Simulation summary

formula, space group, case, functional, volume per atom [Å3/atom], experiment
Sr3HfNb2O9, Cmmm, at 2 GPa, PET-MAD-S 1.6 (machine-learned potential), 13, -
MnP-type PtGe, Pnma, +2.25% biaxial strain in the (001) plane, PET-OMat-S (machine-learned potential), 17, unstrained PtGe (Pnma): volume = 16.14 Å³/atom (diffraction)
MnSe, R-3m, +2% biaxial strain in the (0001) plane, GGA-PBE, 20, unstrained MnSe (P63mc): volume = 24.70 Å³/atom (diffraction)
Al3IrNiPt, P4mm, -, MACE-MPA-0 (machine-learned potential), 13, -
trigonal antimony(III) iodide, -, biaxially strained by +2% in the (0001) plane, PBE+D3, 41, unstrained SbI3 (R-3): volume = 42.20 Å³/atom (diffraction)
In2GaAlSb4, Cm, -, MACE-MPA-0 (machine-learned potential), 33, -
FeNi3, R-3m, under uniaxial strain of -1% in the [11-20] direction, MACE-MPA-0 (machine-learned potential), 11, unstrained FeNi3 (Pm-3m): volume = 11.14 Å³/atom (diffraction)
Al4O5, Cmcm, -, GGA-PBEsol, 10, -
hcp elemental tantalum, -, -, PET-OMAD-S (machine-learned potential), 18, "Ta (P-421m): volume = 18.44 Å³/atom (295 K, diffraction)"
AlAs2Ga, P3m1, -, PET-OMat-S (machine-learned potential), 24, -
N2O3Ti3, Cmc21, biaxially strained by +0.8% in the (001) plane, PET-OMat-S (machine-learned potential), 12, -
PPt2SnY, P4/nmm, -, SevenNet-0 (machine-learned potential), 20, -